How well do first-principles methods describe C2H8ClN5O (P-1)?

### Volume
| source | value | notes |
|---|---|---|
| lab | 9.67 Å³/atom | 120 K, diffraction |
| PET-OMAD-S+D3(BJ) (machine-learned potential) | 9.162 Å³/atom | calculated |
| r²SCAN+D4 | 9.419 Å³/atom | calculated |
| HSE06+D3(BJ) | 9.68 Å³/atom | calculated |
| HSE06+D3 | 9.544 Å³/atom | calculated |
| r²SCAN+rVV10 | 9.19 Å³/atom | calculated |
| r²SCAN+D3(BJ) | 9.363 Å³/atom | calculated |
| rVV10 | 9.489 Å³/atom | calculated |